[r2SCAN] NiPtBe2 [Fm-3m], (210) surface, no spin: surface energy σ = 2.30 J m⁻²
[r2SCAN] NaSr14B5N15 [P4/m] (remark: the magnetic order is undecided): magnetic moment per atom = 0.03 Bohr magnetons per atom
[r2SCAN] CaC3H3Br2 [P-3, no. 147]: density = 2.66 g/cm3, E_hull (compound itself excluded from the hull) = 36 meV/atom, E_coh = 4.68 eV atom⁻¹
[r2SCAN] AuTa2W [P4/nmm, no. 129]: shear modulus = 92 GPa, Young's modulus E = 244 GPa
[r2SCAN] Co4Ge2HfSc2Si2 [Immm, no. 71]: bulk modulus = 140 GPa
[r²SCAN+rVV10] Ag2GeIn2Se6(1 1 -1) surface [Cc, no. 9]: surface energy σ = 0.42 J m⁻²
[r2SCAN] CaGeSc(0 0 1) surface [P4/nmm, no. 129]: surface energy σ = 0.57 J m⁻²
[r²SCAN+U+rVV10] Fe6Na5O12 [P-1, no. 2]: formation energy = -1.72 eV atom⁻¹
[r2SCAN] AgBaLuSe3 [Cmcm, no. 63]: ε∞ (r2SCAN) = 6.57
[r2SCAN] Ge2Pt3 [Pnma, no. 62]: density = 15.06 g/cm3, E_hull (compound itself excluded from the hull) = 5 meV/atom, E_coh = 5.40 eV atom⁻¹, DOS at the Fermi level = 0.30 per eV per atom
[r2SCAN] HgS3Si [Pnma, no. 62]: shear modulus = 11 GPa, Young's modulus E = 27 GPa
[HSE06] MnTiO3 [R3c]: maximum on-site magnetic moment = 4.18 μ_B, μ_0M_s = 0.00 T, energy change from FM to the most stable non-FM ordering = -25 meV per magnetic atom [experiment: ordered moment 3.9 μB (for Mn, at 2 K, by neutron diffraction)]
[PBEsol] In26Zr [I4/mmm, no. 139]: density = 7.59 g/cm3, E_hull (compound itself excluded from the hull) = 45 meV/atom, DOS at the Fermi level = 0.56 per eV per atom
[r2SCAN] inverse spinel Fe2NiO4 [Imma, no. 74]: formation energy = -1.59 eV atom⁻¹ [experiment: Fe2NiO4 (alloy, Fd-3m): formation enthalpy -1071 kJ/mol (298.15 K, assessed experimental thermochemistry)]
[r2SCAN] IMo2NbTe5 [Pmmn, no. 59]: shear modulus = 20 GPa, Young's modulus E = 49 GPa
[r2SCAN] Li3AlO3 [C2221], (111) surface: surface energy σ = 1.03 J m⁻²